Ni2Si (Pnma, orthorhombic), (100) surface, 7.4 Å slab | DFT-PBEsol | average nearest-neighbour interatomic distance: 2.287 angstrom | vertical distance between the film's topmost and bottommost nuclei: 6.517 angstrom | minimum atomic pair distance r_min: 2.246 angstrom
MoOS (F-43m), (110) surface, 7.8 Å film | DFT-PBE | workfunction: 4.99 eV
InS (Pnnm, orthorhombic), As on the S site, doped with 12.5% arsenic | DFT-HSE06 | computed largest spacing between adjacent energy levels near the Fermi level: 1.093 eV | computed occupied-unoccupied gap: 0.000 eV; vs experimental value: undoped InS (Pnnm): band gap = 1.9 eV (single crystal, 300 K, optical measurements)
Sn3Se4S2 (P-1, triclinic), nanosheet, 2 ML | PBE+D3(BJ) | ionisation energy: 6.13 eV
VAlO3 (R-3, rhombohedral), (0001) surface, 4.5 Å slab | DFT-PBEsol | workfunction: 3.43 eV
corundum-type V2O3, (0001) surface, 7.2 Å slab | WC | workfunction: 2.86 eV; vs experimental value: V2O3 (R-3c): work function = 4.9 eV (photoemission spectroscopy)
ordered In0.8Ga0.2As (Imm2, orthorhombic), (100) surface, 8.6 Å slab | HSE06+D3(BJ)-ATM | computed smallest direct gap: 1.424 eV; vs experimental value: In0.8Ga0.2As (alloy, zinc blende, F-43m): band gap = 0.56 eV (film, 77 K, photoluminescence)
Ga6AsP3N2 (P1, triclinic) | DFT (LDA) | formation energy from the elements: -0.47 eV/atom
Ga2AlN2P (Cm, monoclinic) | DFT (LDA) | computed band-gap energy: 0.00 eV
MgZnSe2 (R-3m), (10-10) surface, 6.6 Å film | revPBE+D3(BJ) (remark: doubtful: it includes the strain energy of another functional's geometry) | surface energy γ: 0.97 J/m^2
Y3TiO6 (P-62m, hexagonal), P on the O site (next to 2 Ti), doped with 16.7% phosphorus | DFT (LDA) | density of states within about 0.4 eV of the Fermi energy: 0.010 states/eV per atom | total spin moment per cell: 0.000 Bohr magnetons | largest local magnetic moment (spin contribution): 0.000 Bohr magnetons
Ta3Pb (Pm-3n, cubic) | r2SCAN+rVV10 (remark: doubtful) | density of states within about 0.4 eV of the Fermi energy: 0.814 states/eV per atom
ferroelectric LiTaO3 (R3c, rhombohedral), (11-20) surface, 10.3 Å slab | DFT-PBEsol | EA: 3.42 eV
Zr6CuBi2 (P-62m, hexagonal), Hf on the Zr site (11-fold site), doped with 8.33% hafnium | DFT-PBE | a-axis length: 7.847 angstrom | c-axis length: 3.799 angstrom | doped-site bond distance d_avg, averaged over the 11 nearest neighbours: 3.219 angstrom | change in average atomic volume: -0.117 %
MnFe5 (P-3m1, trigonal) | MEAM (force field) | bulk modulus: 162 GPa
CoNiB2 (Pmn2_1, orthorhombic) | MACE-MPA-0 (machine-learned potential) | lowest optical-branch frequency at the BZ center (negative for an imaginary mode): 161.5 cm⁻¹
2H-SnS2 (P-3m1), sheet, 2 layers | DFT (LDA) | EA: 5.41 eV; vs experimental value: SnS2 (P-3m1): electron affinity = 4.16 eV (single crystal, 300 K, slight surface contamination, possible band bending, XPS and IPES)
delafossite PtCoO2, Cu on the Co site, doped with 25% copper | DFT-PBE (remark: doubtful) | total spin moment per cell: 1.673 Bohr magnetons
HfSSe (P-3m1, trigonal), nanosheet, 2 ML | PBE+D3(BJ) | ionisation energy: 5.69 eV
Ba3ZnP2S (P4/mmm, tetragonal), (110) surface, 6.6 Å slab | DFT-PBEsol | computed band-gap energy: 0.91 eV
GaSb | DFT-PBEsol | bulk modulus: 50 GPa; vs experimental value: bulk modulus = 57.92 GPa
ordered ZrGe0.5Si0.5O4 (Cmm2, orthorhombic), neutral O vacancy (site 2 of 4), 24-site supercell | DFT (LDA) | computed largest spacing between adjacent energy levels near the Fermi level: 1.712 eV | computed occupied-unoccupied gap: 1.712 eV
Sn2GeSe6 (P-31m) | PBE+D3(BJ) | mean atomic volume: 24.6 Å^3/atom
α-GaGeTe, nanosheet, 2 ML | PBE+D3(BJ) | ionisation energy: 4.66 eV
ordered Al0.25Ga0.75N (P3m1, trigonal), O on the N site (site 4 of 4), 1 of 16 replaced | DFT-PBE | computed largest spacing between adjacent energy levels near the Fermi level: 1.977 eV | computed occupied-unoccupied gap: 0.000 eV; vs experimental value: Al0.25Ga0.75N (alloy, P63mc): band gap = 3.95 eV (film, 106 nm, 300 K, spectroscopic ellipsometry)
BiSbSTe2 (R3m, rhombohedral) | PBE+D3(BJ) | bulk modulus: 40 GPa
Ti5CN4 (Immm, orthorhombic) | DFT-PBE | a-axis length: 3.014 angstrom | unit-cell parameter b: 4.259 angstrom | c-axis length: 15.09 angstrom | crystal density: 5.269 g/cm3 | average nearest-neighbour interatomic distance: 2.124 angstrom | minimum atomic pair distance r_min: 2.123 angstrom
MnCoNi6 (P4/mmm, tetragonal) | MEAM (force field) | elastic stiffness c44: 109.9 GPa
AlN, (10-10) surface, 13.6 Å slab | HSE06@PBE | EA: 2.63 eV; vs experimental value: AlN (P63mc): electron affinity = 1.9 eV
WO2F2, neutral F vacancy in a sheet, 20-atom cell | DFT-PBEsol (remark: doubtful) | total spin moment per cell: 0.108 Bohr magnetons | largest local magnetic moment (spin contribution): 0.019 Bohr magnetons
BaAu5 (P6/mmm, hexagonal) | DFT-r2SCAN (remark: doubtful: the k-mesh, or the interpolation on it, may be too coarse) | a-axis length: 5.870 angstrom | c-axis length: 4.483 angstrom; vs experimental value: a = 5.69, c = 4.54 Å (CaZn5 type)
MoSSe (P63mc) | HSE06@PBE | computed smallest direct gap: 2.206 eV